We ran HSEsol on trigonal Al2AsSb in P3m1 and found that its theoretical E_gap is 0.9 eV.
When silicon-site indium (next to 2 Hf, 6 Si and 4 Ti) in orthorhombic HfTi3Si8 (hafnium titanium silicide) in Amm2 (6.25% In) is calculated with PBE, the a-axis lattice constant is 7.278 Å, the lattice constant b is 3.617 Å, the c is 13.94 Å, the average distance from the dopant site to its 12 nearest neighbors is 2.878 Å and the change in cell volume per atom is 2.736 %.
When monoclinic MgSr2B2O6 in C2/m is calculated with PBE, the volume is 12 A^3/atom. Measurements on it find a volume of 11.35 Å³/atom (113 K, diffraction).
When tin-site indium in trigonal SnPtSe4 (tin platinum selenide) in P-3m1 (1 in 4) is calculated with PBE+D3(BJ), the a-axis lattice constant is 3.823 Å, the c is 10.48 Å, the average distance from the dopant site to its 6 nearest neighbors is 2.734 Å and the change in cell volume per atom is -1.648 %.
When a neutral Cu vacancy in AgCuS in Cmcm (24-atom cell) is calculated with r2SCAN, the theoretical largest energy gap near the Fermi level is 0.627 eV and the theoretical E_LUMO − E_HOMO is 0.000 eV. When undoped AgCuS (room-temperature orthorhombic (beta), Cmc21) is measured, the band gap is 1.25 eV (powder, 300 K, diffuse reflectance).
When a neutral aluminum vacancy (site 1 of 4) in orthorhombic Nb-Al compound Nb3Al5 in Pmmm (32-atom cell) is calculated with RPBE, the N(E) within ~0.4 eV of EF is 0.516 states/eV per atom.
We ran PET-OMat-S (machine-learned potential) on the (11-20) surface of RuCoAl4 in R-3m (6.1 Å film) and found that its surface formation energy is 1.4 J m⁻².
When a (100)-oriented orthorhombic Si3GeSn2 surface in Imm2 (8.2 Å film, hydrogen-capped) is calculated with r2SCAN, the ionization potential is 4.6 eV.
We ran PBE on orthorhombic Pt2InAs (platinum indium arsenide) in Pmn2_1 and found that its N(E) within ~0.2 eV of EF is 0.294 states/eV per atom.
When monoclinic VSnS4 (vanadium tin sulfide) in P2/m is calculated with PBE+D3(BJ), the heat of formation is -0.6 eV per atom.
We ran PBEsol on Ti substituting for Ga in monoclinic GaAlO3 in C2/m (16.7% Ti) and found that its a-axis lattice constant is 12.13 Å, its lattice constant b is 3.020 Å, its c is 5.729 Å, its average distance from the dopant site to its 6 nearest neighbors is 2.044 Å and its change in cell volume per atom is 1.059 %.
We ran MS2 on cubic Zn4SeS3 in P-43m and found that its theoretical E_gap is 2.4 eV.
We ran PBE on the (0001) surface of In in R-3m (5.7 Å film) and found that its average nearest-neighbor distance is 3.353 Å, its slab thickness between the outermost nuclei is 2.780 Å and its shortest interatomic distance d_min is 3.353 Å.
When orthorhombic Hf4PbSnBa2O12 in Pmm2 is calculated with HSE06@PBE, the theoretical E_gap is 4.3 eV.
We ran PBE on a neutral Zr-on-Hf antisite in HfZrO4 in P21/m (24-atom cell, from the pure elements) (remark: doubtful: it includes the strain energy of another functional's geometry) and found that its defect formation enthalpy ΔHf is 0.0 eV.
We ran PBE on germanium-site arsenic (site 4 of 4) in trigonal Si3Ge2Sn in P3m1 (1 in 12) (remark: doubtful: it includes the strain energy of another functional's geometry) and found that its ΔE_sub is 0.5 eV.
When a neutral tantalum antisite on the molybdenum site in hexagonal TaMoTe4 (tantalum molybdenum telluride) in P-6m2 (24-atom cell, from the pure elements) is calculated with rev-vdW-DF2, the defect formation enthalpy ΔHf is -0.2 eV.
When a (110)-oriented magnesium oxide surface (22.3 Å film) is calculated with MACE-MPA-0 (machine-learned potential), the surface formation energy is 2.0 J m⁻². Measurements on MgO (Fm-3m) find a mean surface energy of 1.04 J/m² (powder, heat of solution).
When the (100) surface of CoB in Pnma (12.7 Å film) is calculated with rVV10 (remark: doubtful: it includes the strain energy of another functional's geometry), the surface formation energy is 3.2 J m⁻².
We ran SevenNet-l3i5 (machine-learned potential) on the (100) surface of tetragonal SrSnP (strontium tin phosphide) in P4/nmm (6.5 Å film) and found that its surface formation energy is 0.6 J m⁻².
We ran revPBE on a (100)-oriented monoclinic magnesium metagermanate surface in C2/m (12.4 Å film) (remark: doubtful: it includes the strain energy of another functional's geometry) and found that its surface formation energy is 0.1 J m⁻².
We ran PBE+D3(BJ) on a sheet of 1T-TaS2 in P-3m1 (1 layer) and found that its average nearest-neighbor distance is 2.471 Å, its out-of-plane distance between the outermost atoms is 3.087 Å and its a-axis lattice constant is 3.342 Å.
When a (100)-oriented α-LiSiNO surface (5.2 Å film) is calculated with PBEsol, the ionization potential is 5.9 eV.
We ran r2SCAN on monoclinic Al3GaIn2Sb5As in Cm and found that its conduction-band effective mass is 0.06 m₀.
We ran PET-OMat-S (machine-learned potential) on monoclinic Sn4Au4NiCuAg2 in C2/m and found that its Voigt–Reuss–Hill shear modulus is 18.01 GPa, its isotropic Young's modulus in the Voigt–Reuss–Hill (VRH) scheme is 50.04 GPa, its largest normal-mode wavenumber at the simulation cell's Brillouin-zone center is 171.8 cm-1, its ΔE_mix vs. Cmcm AgCuAu2Sn2 and Cmcm AgNiAu2Sn2 is 2.939 meV per atom, its Poisson's ratio from the Hill-averaged bulk and shear moduli is 0.389 and its longitudinal sound speed in the polycrystalline material is 2.976 km s⁻¹.
We ran LDA on the (010) surface of CoNiB2 in Pmc21 (3.9 Å film) and found that its N(E) within ~0.2 eV of EF is 1.032 states/eV per atom.
When rhombohedral ScAl3Ga4S12 (scandium aluminum gallium sulfide) in R3 is calculated with mBJ, the hole eff. mass (directional harmonic avg.) is 1.306 m₀.
We ran PBE on a neutral germanium antisite on the lead site in trigonal PbSi2Ge3 in P3m1 (24-atom cell, from the pure elements) and found that its defect formation enthalpy ΔHf is -0.8 eV.
When silicon-site antimony (site 3 of 5) in trigonal SnSi5 (tin silicide) in P3m1 (1 in 20) is calculated with PBEsol, the theoretical E_LUMO − E_HOMO is 0.000 eV.
When a neutral indium vacancy (next to 1 As and 3 P) in monoclinic Al2In3P4As in Cm (30-atom cell, from the pure elements) is calculated with revPBE+D3 (remark: doubtful: it includes the strain energy of another functional's geometry), the defect formation enthalpy ΔHf is 2.9 eV.
When the (001) surface of orthorhombic SnGe (tin germanide) in Pmma (18.5 Å film, hydrogen-capped) is calculated with LDA, the E_surf with the bulk solid and H2 molecules as reference states is 0.528 J m⁻².
We ran PBE on the (11-20) surface of trigonal YScInN3 (yttrium scandium indium nitride) in P3m1 (8.4 Å film) and found that its average nearest-neighbor distance is 2.191 Å, its slab thickness between the outermost nuclei is 6.869 Å and its shortest interatomic distance d_min is 2.049 Å.